{"formula": "β-white P", "case": "at 1 GPa", "xc": "HSE06+D3(BJ)", "volume [Å³ per atom]": 21.7, "experimental value": "P (P-1) at ambient pressure: volume 26.47 Å³/atom (158 K, diffraction)"}
{"formula": "CaInGaTe2S2", "sg": "P1", "xc": "PBEsol", "bulk modulus [GPa]": 22}
{"formula": "SrSnSO6", "sg": "P312", "xc": "r2SCAN", "static dielectric constant": 10.4}
{"formula": "CaRbSbI₆", "sg": "No. 149", "xc": "DD-r2SCANH", "calculated smallest direct gap [eV]": 4.148}
{"formula": "Rh₂RuTi", "sg": "No. 123", "case": "on the lattice of TiRuNi2", "xc": "PBEsol", "resistivity from phonons at 300 K (in the basal plane) [μΩ cm]": 11.45, "resistivity from phonons at 300 K (along c) [μΩ cm]": 10.14, "electron-phonon coupling constant λ": 0.584, "electrons' mean free path at 300 K [nm]": 6.012}
{"formula": "Co2Al2PbSi", "sg": "Imma", "xc": "HISS", "calculated band gap [eV]": 0.00}
{"formula": "CaPdAg4", "sg": "F-43m", "xc": "r2SCAN", "formation energy [eV per atom]": -0.19}
{"formula": "ordered OsSi₀.₇₅Ge₀.₂₅", "sg": "No. 146", "xc": "r2SCAN", "hole mass (harmonic mean over directions) [m_e]": 0.844}
{"formula": "Zn₃Ni₂Zr", "sg": "No. 191", "xc": "PET-OMat-S (machine-learned potential)", "remark": "without LO-TO splitting", "highest zone-center phonon frequency [cm⁻¹]": 332}
{"formula": "Zn₃MgS₂Se₂", "sg": "No. 6", "xc": "HISS", "calculated band gap [eV]": 3.42}
{"formula": "TaVPd2Si4", "sg": "P4/mmm", "xc": "HSE06", "bulk modulus [GPa]": 190}
{"formula": "RhIr4Al5", "sg": "P4/mmm", "xc": "r2SCAN", "density of states within about 0.2 eV of the Fermi level [states/eV per atom]": 0.198}
{"formula": "GaRh₇", "sg": "No. 225", "case": "on the lattice of Co7Ga", "xc": "r2SCAN", "remark": "without LO-TO splitting", "highest zone-center phonon frequency [cm⁻¹]": 414}
{"formula": "Rh2PtNiAl4", "sg": "R-3m", "xc": "HISS", "calculated band gap [eV]": 0.00}
{"formula": "LuTeH", "sg": "No. 187", "xc": "r2SCAN", "volume [Å³ per atom]": 18.3}
{"formula": "AlTe", "sg": "R-3m", "xc": "MN12-SX", "calculated band gap [eV]": 1.83}
{"formula": "CaK₂H₃F", "sg": "No. 71", "case": "-1% biaxial strain in the (001) plane", "xc": "r2SCAN", "volume [Å³ per atom]": 19.0}
{"formula": "SnMgNa₂Te₄", "sg": "No. 10", "xc": "r2SCAN", "mean distance from the Sn site to its 6 nearest neighbours [Å]": 2.980}
{"formula": "CsRbY2O4", "sg": "P-6m2", "xc": "PBEsol", "formation energy [eV per atom]": -2.76}
{"formula": "ordered MgSe₀.₇₅Te₀.₂₅", "sg": "No. 160", "xc": "PBEsol", "hole mass (harmonic mean over directions) [m_e]": 0.484, "shear modulus (Hill average) [GPa]": 13.94, "Young's modulus (Hill average) [GPa]": 37.81, "elastic constant C11 [GPa]": 67.17, "elastic constant C12 [GPa]": 34.12}
{"formula": "rock-salt ScSe", "sg": "Fm-3m", "case": "-0.75% biaxial strain in the (110) plane", "xc": "PBEsol", "lowest optical phonon at the zone centre (negative if imaginary) [cm⁻¹]": 246.6}
{"formula": "ordered InP₀.₅As₀.₅", "sg": "No. 160", "case": "+1% biaxial strain in the (0001) plane", "xc": "r2SCAN", "remark": "without LO-TO splitting", "highest zone-center phonon frequency [cm⁻¹]": 322}
{"formula": "Li2Tl2STeSe2", "sg": "P1", "xc": "r2SCAN", "volume [Å³ per atom]": 28.0}
{"formula": "RbZnSbCl6", "sg": "P312", "xc": "r2SCAN", "calculated smallest direct gap [eV]": 3.759}